First-principles data

With r2SCAN, we obtain for CInV2 (P6_3/mmc) a ρ(300 K) for 8 nm × 8 nm wire (r2SCAN, SOC-corrected where applicable) of 35.6 micro-ohm cm, a r2SCAN Drude scattering time τ of electrons at 300 K, including any SOC correction of 13.6 fs, an electrical resistivity due to phonon scattering at 77 K in the Ziman approximation, using r2SCAN with any correction for spin-orbit interaction of 2.23 micro-ohm cm, an unscreened plasma frequency ωp from the r²SCAN functional of 3.68 eV, a phonon-limited TCR at 300 K (r2SCAN, including any SOC correction) of 0.427 % per K and a ratio of worst-direction to best-direction resistivity in r2SCAN, after any SOC correction of 1.53. With r2SCAN, we obtain for CaGaGe (P6_3/mmc) a ρ(300 K) for 8 nm × 8 nm wire (r2SCAN, SOC-corrected where applicable) of 98.7 micro-ohm cm, a r2SCAN Drude scattering time τ of electrons at 300 K, including any SOC correction of 8.8 fs, a phonon-limited electrical resistivity at 77 K from the Ziman formula of 21.96 micro-ohm cm, a Drude plasma frequency from r2SCAN, SOC-corrected where applicable of 2.24 eV, a phonon-limited TCR at 300 K (r2SCAN, including any SOC correction) of 0.349 % per K and a ratio of worst-direction to best-direction resistivity in r2SCAN, after any SOC correction of 1.88. With r2SCAN, we obtain for CaIn2Ni (Cmcm) a ρ(300 K) for 8 nm × 8 nm wire (r2SCAN, SOC-corrected where applicable) of 21.6 micro-ohm cm, a Drude scattering time τ at 300 K of 15.2 fs, an electrical resistivity due to phonon scattering at 77 K in the Ziman approximation, using r2SCAN with any correction for spin-orbit interaction of 2.75 micro-ohm cm, an unscreened plasma frequency ωp from the r²SCAN functional of 4.65 eV, a phonon-limited TCR at 300 K (r2SCAN, including any SOC correction) of 0.351 % per K and a ratio of worst-direction to best-direction resistivity in r2SCAN, after any SOC correction of 2.41. Calculations on ScNb3C4 (Cmmm) with r2SCAN yield a ρ(300 K) for 8 nm × 8 nm wire (r2SCAN, SOC-corrected where applicable) of 33.5 micro-ohm cm, a r2SCAN Drude scattering time τ of electrons at 300 K, including any SOC correction of 6.5 fs, an electrical resistivity due to phonon scattering at 77 K in the Ziman approximation, using r2SCAN with any correction for spin-orbit interaction of 2.86 micro-ohm cm, an unscreened plasma frequency ωp from the r²SCAN functional of 5.16 eV, a phonon-limited TCR at 300 K (r2SCAN, including any SOC correction) of 0.440 % per K and a ratio of worst-direction to best-direction resistivity in r2SCAN, after any SOC correction of 1.15. Calculations on B3V2 (Cmcm) with r2SCAN yield a ρ(300 K) for 8 nm × 8 nm wire (r2SCAN, SOC-corrected where applicable) of 20.4 micro-ohm cm, a r2SCAN Drude scattering time τ of electrons at 300 K, including any SOC correction of 17.8 fs, an electrical resistivity due to phonon scattering at 77 K in the Ziman approximation, using r2SCAN with any correction for spin-orbit interaction of 0.48 micro-ohm cm, a Drude plasma frequency from r2SCAN, SOC-corrected where applicable of 4.60 eV, a phonon-limited TCR at 300 K (r2SCAN, including any SOC correction) of 0.489 % per K and a ratio of worst-direction to best-direction resistivity in r2SCAN, after any SOC correction of 1.57. Calculations on EuGe2-type barium silicide with r2SCAN yield a ρ(300 K) for 8 nm × 8 nm wire (r2SCAN, SOC-corrected where applicable) of 57.1 micro-ohm cm, a r2SCAN Drude scattering time τ of electrons at 300 K, including any SOC correction of 12.8 fs, an electrical resistivity due to phonon scattering at 77 K in the Ziman approximation, using r2SCAN with any correction for spin-orbit interaction of 3.97 micro-ohm cm, a Drude plasma frequency from r2SCAN, SOC-corrected where applicable of 3.45 eV, a phonon-limited TCR at 300 K (r2SCAN, including any SOC correction) of 0.387 % per K and a ratio of worst-direction to best-direction resistivity in r2SCAN, after any SOC correction of 1.75. With r2SCAN, we obtain for Cu8In (I4/mmm) a ρ(300 K) for 8 nm × 8 nm wire (r2SCAN, SOC-corrected where applicable) of 11.1 micro-ohm cm, a r2SCAN Drude scattering time τ of electrons at 300 K, including any SOC correction of 20.2 fs, an electrical resistivity due to phonon scattering at 77 K in the Ziman approximation, using r2SCAN with any correction for spin-orbit interaction of 0.59 micro-ohm cm, a Drude plasma frequency from r2SCAN, SOC-corrected where applicable of 8.45 eV, a phonon-limited TCR at 300 K (r2SCAN, including any SOC correction) of 0.354 % per K and a maximum-to-minimum directional resistivity ratio of 1.10. Calculations on PPr3S2 (Immm) with r2SCAN yield a ρ(300 K) for 8 nm × 8 nm wire (r2SCAN, SOC-corrected where applicable) of 30.2 micro-ohm cm, a r2SCAN Drude scattering time τ of electrons at 300 K, including any SOC correction of 9.5 fs, a phonon-limited electrical resistivity at 77 K from the Ziman formula of 3.12 micro-ohm cm, a Drude plasma frequency from r2SCAN, SOC-corrected where applicable of 5.14 eV, a phonon-limited TCR at 300 K (r2SCAN, including any SOC correction) of 0.364 % per K and a ratio of worst-direction to best-direction resistivity in r2SCAN, after any SOC correction of 1.37. Calculations on Mg5Si2Sr (Immm) with r2SCAN yield a ρ(300 K) for 8 nm × 8 nm wire (r2SCAN, SOC-corrected where applicable) of 73.2 micro-ohm cm, a r2SCAN Drude scattering time τ of electrons at 300 K, including any SOC correction of 16.4 fs, a phonon-limited electrical resistivity at 77 K from the Ziman formula of 5.63 micro-ohm cm, a Drude plasma frequency from r2SCAN, SOC-corrected where applicable of 2.51 eV, a phonon-limited TCR at 300 K (r2SCAN, including any SOC correction) of 0.381 % per K and a ratio of worst-direction to best-direction resistivity in r2SCAN, after any SOC correction of 1.50. Calculations on 3R-calcium digermanide (R-3m) with r2SCAN yield a ρ(300 K) for 8 nm × 8 nm wire (r2SCAN, SOC-corrected where applicable) of 89.6 micro-ohm cm, a r2SCAN Drude scattering time τ of electrons at 300 K, including any SOC correction of 27.2 fs, an electrical resistivity due to phonon scattering at 77 K in the Ziman approximation, using r2SCAN with any correction for spin-orbit interaction of 8.30 micro-ohm cm, a Drude plasma frequency from r2SCAN, SOC-corrected where applicable of 1.86 eV, a phonon-limited TCR at 300 K (r2SCAN, including any SOC correction) of 0.361 % per K and a maximum-to-minimum directional resistivity ratio of 1.80. With r2SCAN, we obtain for AsS3Sc4 (I4/mmm) a ρ(300 K) for 8 nm × 8 nm wire (r2SCAN, SOC-corrected where applicable) of 34.8 micro-ohm cm, a r2SCAN Drude scattering time τ of electrons at 300 K, including any SOC correction of 6.4 fs, an electrical resistivity due to phonon scattering at 77 K in the Ziman approximation, using r2SCAN with any correction for spin-orbit interaction of 3.54 micro-ohm cm, an unscreened plasma frequency ωp from the r²SCAN functional of 5.44 eV, a phonon-limited TCR at 300 K (r2SCAN, including any SOC correction) of 0.370 % per K and a ratio of worst-direction to best-direction resistivity in r2SCAN, after any SOC correction of 1.03. With r2SCAN, we obtain for NiZn4 (I4/m) a ρ(300 K) for 8 nm × 8 nm wire (r2SCAN, SOC-corrected where applicable) of 20.6 micro-ohm cm, a r2SCAN Drude scattering time τ of electrons at 300 K, including any SOC correction of 15.3 fs, an electrical resistivity due to phonon scattering at 77 K in the Ziman approximation, using r2SCAN with any correction for spin-orbit interaction of 1.32 micro-ohm cm, a Drude plasma frequency from r2SCAN, SOC-corrected where applicable of 6.40 eV, a phonon-limited TCR at 300 K (r2SCAN, including any SOC correction) of 0.356 % per K and a ratio of worst-direction to best-direction resistivity in r2SCAN, after any SOC correction of 1.06. Calculations on LaPd4In2 (I4/mmm) with r2SCAN yield a ρ(300 K) for 8 nm × 8 nm wire (r2SCAN, SOC-corrected where applicable) of 25.5 micro-ohm cm, a Drude scattering time τ at 300 K of 11.4 fs, an electrical resistivity due to phonon scattering at 77 K in the Ziman approximation, using r2SCAN with any correction for spin-orbit interaction of 3.23 micro-ohm cm, an unscreened plasma frequency ωp from the r²SCAN functional of 5.25 eV, a phonon-limited TCR at 300 K (r2SCAN, including any SOC correction) of 0.345 % per K and a ratio of worst-direction to best-direction resistivity in r2SCAN, after any SOC correction of 1.14. Calculations on LaMgCu2 (P63/mmc) with r2SCAN yield a ρ(300 K) for 8 nm × 8 nm wire (r2SCAN, SOC-corrected where applicable) of 39.1 micro-ohm cm, a r2SCAN Drude scattering time τ of electrons at 300 K, including any SOC correction of 7.2 fs, an electrical resistivity due to phonon scattering at 77 K in the Ziman approximation, using r2SCAN with any correction for spin-orbit interaction of 7.13 micro-ohm cm, a Drude plasma frequency from r2SCAN, SOC-corrected where applicable of 4.36 eV, a temperature coefficient of the phonon-limited resistivity at 300 K of 0.348 % per K and a ratio of worst-direction to best-direction resistivity in r2SCAN, after any SOC correction of 2.35. With r2SCAN, we obtain for Sc4TiN5 (I4/mmm) a ρ(300 K) for 8 nm × 8 nm wire (r2SCAN, SOC-corrected where applicable) of 51.5 micro-ohm cm, a r2SCAN Drude scattering time τ of electrons at 300 K, including any SOC correction of 12.5 fs, an electrical resistivity due to phonon scattering at 77 K in the Ziman approximation, using r2SCAN with any correction for spin-orbit interaction of 2.53 micro-ohm cm, a Drude plasma frequency from r2SCAN, SOC-corrected where applicable of 3.57 eV, a phonon-limited TCR at 300 K (r2SCAN, including any SOC correction) of 0.444 % per K and a ratio of worst-direction to best-direction resistivity in r2SCAN, after any SOC correction of 2.06. Calculations on MgZr3 (Pm-3n) with r2SCAN yield a ρ(300 K) for 8 nm × 8 nm wire (r2SCAN, SOC-corrected where applicable) of 97.5 micro-ohm cm, a r2SCAN Drude scattering time τ of electrons at 300 K, including any SOC correction of 5.2 fs, an electrical resistivity due to phonon scattering at 77 K in the Ziman approximation, using r2SCAN with any correction for spin-orbit interaction of 15.64 micro-ohm cm, a Drude plasma frequency from r2SCAN, SOC-corrected where applicable of 3.43 eV, a phonon-limited TCR at 300 K (r2SCAN, including any SOC correction) of 0.348 % per K and a ratio of worst-direction to best-direction resistivity in r2SCAN, after any SOC correction of 1.00. With r2SCAN, we obtain for BaCu2Ge (Pmmn) a ρ(300 K) for 8 nm × 8 nm wire (r2SCAN, SOC-corrected where applicable) of 42.3 micro-ohm cm, a r2SCAN Drude scattering time τ of electrons at 300 K, including any SOC correction of 16.0 fs, an electrical resistivity due to phonon scattering at 77 K in the Ziman approximation, using r2SCAN with any correction for spin-orbit interaction of 6.65 micro-ohm cm, a Drude plasma frequency from r2SCAN, SOC-corrected where applicable of 3.01 eV, a phonon-limited TCR at 300 K (r2SCAN, including any SOC correction) of 0.348 % per K and a maximum-to-minimum directional resistivity ratio of 5.00. With r2SCAN, we obtain for D022 Ni3V a ρ(300 K) for 8 nm × 8 nm wire (r2SCAN, SOC-corrected where applicable) of 26.6 micro-ohm cm, a r2SCAN Drude scattering time τ of electrons at 300 K, including any SOC correction of 23.6 fs, an electrical resistivity due to phonon scattering at 77 K in the Ziman approximation, using r2SCAN with any correction for spin-orbit interaction of 1.30 micro-ohm cm, a Drude plasma frequency from r2SCAN, SOC-corrected where applicable of 3.90 eV, a temperature coefficient of the phonon-limited resistivity at 300 K of 0.391 % per K and a ratio of worst-direction to best-direction resistivity in r2SCAN, after any SOC correction of 1.08. Calculations on Ti2NbAl5 (I4/mmm) with r2SCAN yield a ρ(300 K) for 8 nm × 8 nm wire (r2SCAN, SOC-corrected where applicable) of 44.7 micro-ohm cm, a r2SCAN Drude scattering time τ of electrons at 300 K, including any SOC correction of 10.8 fs, an electrical resistivity due to phonon scattering at 77 K in the Ziman approximation, using r2SCAN with any correction for spin-orbit interaction of 3.16 micro-ohm cm, an unscreened plasma frequency ωp from the r²SCAN functional of 3.73 eV, a phonon-limited TCR at 300 K (r2SCAN, including any SOC correction) of 0.397 % per K and a ratio of worst-direction to best-direction resistivity in r2SCAN, after any SOC correction of 1.39. With r2SCAN, we obtain for CSiTi2 MAX phase a ρ(300 K) for 8 nm × 8 nm wire (r2SCAN, SOC-corrected where applicable) of 26.3 micro-ohm cm, a r2SCAN Drude scattering time τ of electrons at 300 K, including any SOC correction of 12.3 fs, an electrical resistivity due to phonon scattering at 77 K in the Ziman approximation, using r2SCAN with any correction for spin-orbit interaction of 1.92 micro-ohm cm, a Drude plasma frequency from r2SCAN, SOC-corrected where applicable of 4.74 eV, a phonon-limited TCR at 300 K (r2SCAN, including any SOC correction) of 0.413 % per K and a ratio of worst-direction to best-direction resistivity in r2SCAN, after any SOC correction of 1.11. With r2SCAN, we obtain for Ni3RhSm4 (Pmm2) a ρ(300 K) for 8 nm × 8 nm wire (r2SCAN, SOC-corrected where applicable) of 37.8 micro-ohm cm, a Drude scattering time τ at 300 K of 8.5 fs, an electrical resistivity due to phonon scattering at 77 K in the Ziman approximation, using r2SCAN with any correction for spin-orbit interaction of 7.33 micro-ohm cm, an unscreened plasma frequency ωp from the r²SCAN functional of 4.04 eV, a phonon-limited TCR at 300 K (r2SCAN, including any SOC correction) of 0.344 % per K and a ratio of worst-direction to best-direction resistivity in r2SCAN, after any SOC correction of 2.08. With r2SCAN, we obtain for rock-salt ZrN (Fm-3m) a ρ(300 K) for 8 nm × 8 nm wire (r2SCAN, SOC-corrected where applicable) of 20.8 micro-ohm cm, a r2SCAN Drude scattering time τ of electrons at 300 K, including any SOC correction of 4.3 fs, an electrical resistivity due to phonon scattering at 77 K in the Ziman approximation, using r2SCAN with any correction for spin-orbit interaction of 1.39 micro-ohm cm, an unscreened plasma frequency ωp from the r²SCAN functional of 8.90 eV, a phonon-limited TCR at 300 K (r2SCAN, including any SOC correction) of 0.421 % per K and a ratio of worst-direction to best-direction resistivity in r2SCAN, after any SOC correction of 1.00. When ZrN (Fm-3m) is measured, the plasma energy is 7.66 eV (film, 295 K, Drude-Lorentz fit to published optical spectra). Calculations on MgN4Ti3 (Cmmm) with r2SCAN yield a ρ(300 K) for 8 nm × 8 nm wire (r2SCAN, SOC-corrected where applicable) of 36.3 micro-ohm cm, a r2SCAN Drude scattering time τ of electrons at 300 K, including any SOC correction of 6.4 fs, an electrical resistivity due to phonon scattering at 77 K in the Ziman approximation, using r2SCAN with any correction for spin-orbit interaction of 2.54 micro-ohm cm, a Drude plasma frequency from r2SCAN, SOC-corrected where applicable of 5.11 eV, a phonon-limited TCR at 300 K (r2SCAN, including any SOC correction) of 0.439 % per K and a ratio of worst-direction to best-direction resistivity in r2SCAN, after any SOC correction of 1.02. With r2SCAN, we obtain for Tm5Al2O2 (Imma) a ρ(300 K) for 8 nm × 8 nm wire (r2SCAN, SOC-corrected where applicable) of 90.3 micro-ohm cm, a r2SCAN Drude scattering time τ of electrons at 300 K, including any SOC correction of 9.9 fs, an electrical resistivity due to phonon scattering at 77 K in the Ziman approximation, using r2SCAN with any correction for spin-orbit interaction of 19.71 micro-ohm cm, a Drude plasma frequency from r2SCAN, SOC-corrected where applicable of 2.22 eV, a temperature coefficient of the phonon-limited resistivity at 300 K of 0.358 % per K and a ratio of worst-direction to best-direction resistivity in r2SCAN, after any SOC correction of 2.32. With r2SCAN, we obtain for Pd5Cd3 (I4/mmm) a ρ(300 K) for 8 nm × 8 nm wire (r2SCAN, SOC-corrected where applicable) of 33.5 micro-ohm cm, a Drude scattering time τ at 300 K of 44.6 fs, an electrical resistivity due to phonon scattering at 77 K in the Ziman approximation, using r2SCAN with any correction for spin-orbit interaction of 1.28 micro-ohm cm, an unscreened plasma frequency ωp from the r²SCAN functional of 4.04 eV, a phonon-limited TCR at 300 K (r2SCAN, including any SOC correction) of 0.349 % per K and a ratio of worst-direction to best-direction resistivity in r2SCAN, after any SOC correction of 1.04. Calculations on GeMg2Ru (P6_3/mmc) with r2SCAN yield a ρ(300 K) for 8 nm × 8 nm wire (r2SCAN, SOC-corrected where applicable) of 39.9 micro-ohm cm, a r2SCAN Drude scattering time τ of electrons at 300 K, including any SOC correction of 5.2 fs, a phonon-limited electrical resistivity at 77 K from the Ziman formula of 7.08 micro-ohm cm, a Drude plasma frequency from r2SCAN, SOC-corrected where applicable of 5.07 eV, a phonon-limited TCR at 300 K (r2SCAN, including any SOC correction) of 0.351 % per K and a ratio of worst-direction to best-direction resistivity in r2SCAN, after any SOC correction of 1.80. Calculations on GeOZr3 (Cmcm) with r2SCAN yield a ρ(300 K) for 8 nm × 8 nm wire (r2SCAN, SOC-corrected where applicable) of 47.8 micro-ohm cm, a r2SCAN Drude scattering time τ of electrons at 300 K, including any SOC correction of 13.0 fs, an electrical resistivity due to phonon scattering at 77 K in the Ziman approximation, using r2SCAN with any correction for spin-orbit interaction of 4.98 micro-ohm cm, a Drude plasma frequency from r2SCAN, SOC-corrected where applicable of 3.01 eV, a temperature coefficient of the phonon-limited resistivity at 300 K of 0.388 % per K and a ratio of worst-direction to best-direction resistivity in r2SCAN, after any SOC correction of 3.14. Calculations on AsNbSi (P4/nmm) with r2SCAN yield a ρ(300 K) for 8 nm × 8 nm wire (r2SCAN, SOC-corrected where applicable) of 82.6 micro-ohm cm, a r2SCAN Drude scattering time τ of electrons at 300 K, including any SOC correction of 26.2 fs, an electrical resistivity due to phonon scattering at 77 K in the Ziman approximation, using r2SCAN with any correction for spin-orbit interaction of 5.27 micro-ohm cm, a Drude plasma frequency from r2SCAN, SOC-corrected where applicable of 2.13 eV, a phonon-limited TCR at 300 K (r2SCAN, including any SOC correction) of 0.381 % per K and a maximum-to-minimum directional resistivity ratio of 1.39. With r2SCAN, we obtain for CSi2V4 (Pbam) a ρ(300 K) for 8 nm × 8 nm wire (r2SCAN, SOC-corrected where applicable) of 47.4 micro-ohm cm, a r2SCAN Drude scattering time τ of electrons at 300 K, including any SOC correction of 12.1 fs, an electrical resistivity due to phonon scattering at 77 K in the Ziman approximation, using r2SCAN with any correction for spin-orbit interaction of 3.01 micro-ohm cm, a Drude plasma frequency from r2SCAN, SOC-corrected where applicable of 3.05 eV, a temperature coefficient of the phonon-limited resistivity at 300 K of 0.428 % per K and a ratio of worst-direction to best-direction resistivity in r2SCAN, after any SOC correction of 1.92. Calculations on Ca2Ge2Ru (C2/m) with r2SCAN yield a ρ(300 K) for 8 nm × 8 nm wire (r2SCAN, SOC-corrected where applicable) of 54.7 micro-ohm cm, a r2SCAN Drude scattering time τ of electrons at 300 K, including any SOC correction of 11.4 fs, an electrical resistivity due to phonon scattering at 77 K in the Ziman approximation, using r2SCAN with any correction for spin-orbit interaction of 10.47 micro-ohm cm, a Drude plasma frequency from r2SCAN, SOC-corrected where applicable of 2.63 eV, a phonon-limited TCR at 300 K (r2SCAN, including any SOC correction) of 0.358 % per K and a ratio of worst-direction to best-direction resistivity in r2SCAN, after any SOC correction of 2.73. Calculations on C3Ti2V (Immm) with r2SCAN yield a ρ(300 K) for 8 nm × 8 nm wire (r2SCAN, SOC-corrected where applicable) of 32.8 micro-ohm cm, a r2SCAN Drude scattering time τ of electrons at 300 K, including any SOC correction of 8.0 fs, an electrical resistivity due to phonon scattering at 77 K in the Ziman approximation, using r2SCAN with any correction for spin-orbit interaction of 1.91 micro-ohm cm, a Drude plasma frequency from r2SCAN, SOC-corrected where applicable of 4.71 eV, a phonon-limited TCR at 300 K (r2SCAN, including any SOC correction) of 0.467 % per K and a ratio of worst-direction to best-direction resistivity in r2SCAN, after any SOC correction of 1.37. With r2SCAN, we obtain for L12 AgCu3 (Pm-3m) a ρ(300 K) for 8 nm × 8 nm wire (r2SCAN, SOC-corrected where applicable) of 11.7 micro-ohm cm, a Drude scattering time τ at 300 K of 26.7 fs, an electrical resistivity due to phonon scattering at 77 K in the Ziman approximation, using r2SCAN with any correction for spin-orbit interaction of 0.43 micro-ohm cm, an unscreened plasma frequency ωp from the r²SCAN functional of 8.53 eV, a phonon-limited TCR at 300 K (r2SCAN, including any SOC correction) of 0.356 % per K and a ratio of worst-direction to best-direction resistivity in r2SCAN, after any SOC correction of 1.00.